tetragonal spinel CoMn₂O₄ by HSE06, on the structure from r2SCAN+U, of the electrons alone, at long wavelengths -> optical birefringence 0.295, index of refraction (n) 2.209
Zr3GeO8 in I-42m by PBE0, of the electrons alone, at long wavelengths -> optical birefringence 0.074, index of refraction (n) 2.113
wurtzite-stannite Cu₂MgSiSe₄ by r2SCAN, of the electrons alone, at long wavelengths -> optical birefringence 0.104, index of refraction (n) 2.653
NaTa3O8 in P21/c by HSE06, of the electrons alone, at long wavelengths -> optical birefringence 0.060, index of refraction (n) 2.055
MgHgZn₂S₄ in No. 82 by r2SCANh, of the electrons alone, at long wavelengths -> optical birefringence 0.031, index of refraction (n) 2.296
GaNb₃O₉ in No. 26 by r2SCAN, of the electrons alone, at long wavelengths -> optical birefringence 0.183, index of refraction (n) 2.261
Na2SrAl4Si4O16 in Iba2 by r2SCAN, of the electrons alone, at long wavelengths -> optical birefringence 0.008, index of refraction (n) 1.567; vs experiment: refractive index 1.563 (stronalsite, at 589 nm, least principal value)
α-Ga₂O₃ by HSE06, of the electrons alone, at long wavelengths -> optical birefringence 0.028, index of refraction (n) 1.959; vs experiment: Ga2O3 (R-3c): refractive index 2.01 (film, 269 nm, at 633 nm, spectroscopic ellipsometry)
ZnAlON in Pca21 by r2SCANh, of the electrons alone, at long wavelengths -> optical birefringence 0.018, index of refraction (n) 1.984
Zr₁₅VO₃₂ in No. 1 by HSE06, on the structure from r2SCAN, of the electrons alone, at long wavelengths -> optical birefringence 0.069, index of refraction (n) 2.145
Ba₂SiO₄ in No. 139 by r2SCAN0, of the electrons alone, at long wavelengths -> optical birefringence 0.047, index of refraction (n) 1.902; vs experiment: Ba2SiO4 (Pnma): refractive index 1.81 (at 589 nm, least principal value)
Ba₃HfNb₄O₁₅ in No. 100 by r2SCANh, of the electrons alone, at long wavelengths -> optical birefringence 0.048, index of refraction (n) 2.156